DFT results

formula & symmetry & system & method & remark & highest Γ-point phonon frequency [cm^-1] & lab value \\
\hline
ZrTi$_2$O & Cmmm, #65 & - & DFT-HSE06 & without LO-TO splitting & 543 & - \\
TiAu$_5$ & Cmmm, #65 & at p = 10 GPa & CHGNet 0.3.0 (machine-learned potential) & without LO-TO splitting & 176 & - \\
HfTa$_2$WO$_{10}$ & P4mm, #99 & under +1.8% shear between [110] and [001] & CHGNet 0.3.0 (machine-learned potential) & without LO-TO splitting & 953 & - \\
LiGaSeS & I2$_1$2$_1$2$_1$, #24 & - & DFT-r2SCAN & without LO-TO splitting & 361 & - \\
VSe & P6$_3$/mmc, #194 & uniaxially strained by -2% along [0001] & DFT-r2SCAN & not the ground state; without LO-TO splitting & 263 & - \\
AgSc$_2$AsSe$_2$ & I$\bar{4}$m2, #119 & [100] axis strained by +3%, remaining dimensions unchanged & DFT-r2SCAN & without LO-TO splitting & 266 & - \\
Pt$_2$IBr$_3$ & P1, #1 & biaxial ε$_∥$ = -3%, (001) plane & DFT-PBEsol & without LO-TO splitting & 245 & - \\
MgAs$_2$O$_6$ & P$\bar{3}$1m, #162 & uniaxially strained by -1.6% along [11$\bar{2}$0] & SevenNet-l3i5 (machine-learned potential) & without LO-TO splitting & 702 & - \\
La$_2$PdZnAs$_2$O$_2$ & P$\bar{4}$m2, #115 & - & DFT-PBEsol & without LO-TO splitting & 419 & - \\
Cd$_2$Sn$_2$AsSb$_3$ & C2, #5 & uniaxially strained by -1.5% along [100] & GAM & without LO-TO splitting & 184 & - \\
LiTlSSe & I2$_1$2$_1$2$_1$, #24 & - & MACE-MPA-0 (machine-learned potential) & without LO-TO splitting & 335 & - \\
CoB & Pnma, #62 & +3% biaxial strain parallel to (010), zero out-of-plane strain & DFT-HSE06 & without LO-TO splitting & 713 & - \\
cubic BAs & F$\bar{4}$3m, #216 & [110] axis strained by +1.6%, remaining dimensions unchanged & GFN1-xTB (tight binding) & without LO-TO splitting & 696 & unstrained BAs (zinc blende, F-43m): highest zone-centre phonon = 698 cm⁻¹ (single crystal, 294 K, Raman spectroscopy) \\
La2PdCuGe2 & P-6m2 & - & DFT-HSE06 & without LO-TO splitting & 219 & - \\
TaNi$_5$ & Cmmm, #65 & biaxial ε$_∥$ = -2.25%, (001) plane & DFT-PBEsol & without LO-TO splitting & 293 & - \\
ZrNi$_2$Zn$_3$ & P6/mmm, #191 & - & PET-OMat-S (machine-learned potential) & without LO-TO splitting & 332 & - \\
rock-salt TlI & - & - & DFT-r2SCAN & without LO-TO splitting & 49 & TlI (CsCl type, Pm-3m): zone-centre TO phonon = 52 cm⁻¹ \\
rock-salt InAs & - & biaxial ε$_∥$ = -2%, (001) plane & HISS & without LO-TO splitting & 141 & unstrained InAs (F-43m): highest zone-centre phonon = 221.8 cm⁻¹ (polycrystal, 295 K, micro-Raman) \\
In$_3$GaAl$_2$N$_6$ & P3m1, #156 & - & optPBE-vdW & without LO-TO splitting & 768 & - \\
Ba$_2$IrZnN & P4/mmm, #123 & uniaxially strained by +1% along [110] & MACE-MPA-0 (machine-learned potential) & without LO-TO splitting & 452 & - \\
CdSn$_4$S$_5$ & R$\bar{3}$m, #166 & - & DFT-r2SCAN & doubtful: differences from other cells or methods may come from unequal k-meshes, smearings or other settings; without LO-TO splitting & 239 & - \\
Cd$_2$Zn$_3$SSe$_4$ & R3m, #160 & biaxial ε$_∥$ = -4.5%, (11$\bar{2}$0) plane & DFT-r2SCAN & without LO-TO splitting & 338 & - \\
RbLi2Sb & R-3m & - & MACE-MPA-0+D3(BJ) (machine-learned potential) & without LO-TO splitting & 400 & - \\
GaAlTeS & P3m1, #156 & - & PET-OMAD-S+D3(BJ) (machine-learned potential) & without LO-TO splitting & 405 & - \\
Cs$_3$RbAu$_2$Sb$_2$ & Pm, #6 & - & DFT-r2SCAN & without LO-TO splitting & 172 & - \\
CaZnP & C2/m, #12 & - & DFT-r2SCAN & without LO-TO splitting & 288 & - \\
SnPbSi & P$\bar{3}$m1, #164 & - & DFT-PBEsol & without LO-TO splitting & 307 & - \\
Ca5NbO6 & C2/m & +1.2% uniaxial strain along [100] & PET-OMat-S (machine-learned potential) & without LO-TO splitting & 428 & - \\
Cu$_2$GaAl$_2$ & P$\bar{3}$m1, #164 & - & DFT-PBEsol & without LO-TO splitting & 347 & - \\
TaNbCN & Pmm2, #25 & - & DFT-PBEsol & without LO-TO splitting & 633 & - \\
CdRhF$_6$ & R$\bar{3}$, #148 & constrained to the HgRhF$_6$ lattice & DFT-r2SCAN & without LO-TO splitting & 603 & - \\
NbRuIrCo & Pmmm, #47 & at p = 3 GPa & HISS & without LO-TO splitting & 249 & - \\